First-principles data

Within GW (G0W0@LDA), 1T-stannic sulfide is found to have a theoretical lowest direct band-gap energy E_dir of 2.587 eV. Experiment gives it a smallest direct gap of 2.88 eV (CdI2 type, single crystal, forbidden direct transitions, optical absorption).
Within revPBE, KBiHf2O6 (P4/mmm) is found to have a theoretical lowest direct band-gap energy E_dir of 2.726 eV.
AgCl2Li (Pmn21, No. 31) was studied in HSE06@PBE, where its theoretical lowest direct band-gap energy E_dir equals 3.857 eV.
AlGaSb2 (R3m, No. 160) (strained +1.12% in shear between [1-100] and [11-20]) was studied in PBE0@PBE, where its theoretical lowest direct band-gap energy E_dir equals 1.469 eV.
lanthanum lutetium oxide (P3m1, No. 156) was studied in GW (G0W0@PBE) (remark: doubtful: the result may have an error that comes from the set-up or the analysis), where its theoretical lowest direct band-gap energy E_dir equals 5.361 eV. Experimentally, LaLuO3 (perovskite, Pnma) has an optical gap of 5.6 eV.
Within rSCAN, a sheet of PtSSe is found to have a theoretical lowest direct band-gap energy E_dir of 1.846 eV.
Within HSE06@PBE, Al2BaCa3Nb2O12 (I4mm, No. 107) (lattice fixed to that of BaSr3Al2Nb2O12) is found to have a theoretical lowest direct band-gap energy E_dir of 3.030 eV.
Within HSE06@PBE, wurtzite GaN (P63mc) is found to have a theoretical lowest direct band-gap energy E_dir of 3.216 eV. As measured, it has a band gap of 3.39 eV (wurtzite, 298 K).
Within r2SCAN+D4, AlGa2P3 (I-4m2, No. 119) is found to have a theoretical lowest direct band-gap energy E_dir of 2.078 eV.
Ge4SSe3 (Pm, No. 6) (-0.5% uniaxial strain parallel to [010]) was studied in PBE, where its theoretical lowest direct band-gap energy E_dir equals 0.952 eV.
Within PBE0@PBE, 2H-zinc monoselenide is found to have a theoretical lowest direct band-gap energy E_dir of 3.123 eV. Experimentally, it has a band gap of 2.8 eV (wurtzite).
Within HSE06@PBE, AsMgNa (P4/nmm, No. 129) (at 0.5 GPa) is found to have a theoretical lowest direct band-gap energy E_dir of 1.807 eV.
Within PBE, Al3BN4 (P3m1, No. 156) is found to have a theoretical lowest direct band-gap energy E_dir of 4.196 eV.
Within GW (G0W0@PBEsol), SbTe3Tl3 (R3m, No. 160) is found to have a theoretical lowest direct band-gap energy E_dir of 0.514 eV.
Cd2HgMgTe4 (Pm, No. 6) was studied in HSE06@PBE, where its theoretical lowest direct band-gap energy E_dir equals 1.395 eV.
AlInN4ScY (Cm, No. 8) was studied in r²SCAN, where its theoretical lowest direct band-gap energy E_dir equals 2.197 eV.
Within LDA, Al3Ga2As3Sb2 (R3m) (remark: doubtful: the gap is so narrow that the bands may be crossed or inverted) is found to have a theoretical lowest direct band-gap energy E_dir of 0.034 eV.
Within GW (G0W0@PBE), Ge2SeTe (Pmc21, No. 26) (+2.4% isotropic strain within the (001) plane) is found to have a theoretical lowest direct band-gap energy E_dir of 0.957 eV.
Within PBE, ClHLi2 (R-3m, No. 166) ([1-100] axis strained by +3%, remaining dimensions unchanged) is found to have a theoretical lowest direct band-gap energy E_dir of 3.929 eV.
Within r²SCAN, NbO4Sb (P-1, No. 2) (lattice fixed to that of AsNbO4) is found to have a theoretical lowest direct band-gap energy E_dir of 2.718 eV. Experimentally, unstrained NbO4Sb (Pna21) has a band gap of 3.1 eV (powder).
Within GW (G0W0@PBE), Si7Sn (P-43m, No. 215) (-1% isotropic strain within the (001) plane) is found to have a theoretical lowest direct band-gap energy E_dir of 0.567 eV.
Within HSE06@PBE, C8Si7Zr (Pm, No. 6) is found to have a theoretical lowest direct band-gap energy E_dir of 2.783 eV.
S5Se3Sn4 (Pm, No. 6) (Pm atomic arrangement with 46% mixed pairs) was studied in revTPSS, where its theoretical lowest direct band-gap energy E_dir equals 0.962 eV. In experiments on SnS1.25Se0.75 (alloy, P-3m1), the optical gap is 1.71 eV (300 K, piezoreflectance).
AlHO2 (Cmc21, No. 36) (+0.8% isotropic strain within the (010) plane) was studied in HSE06@PBE, where its theoretical lowest direct band-gap energy E_dir equals 7.183 eV.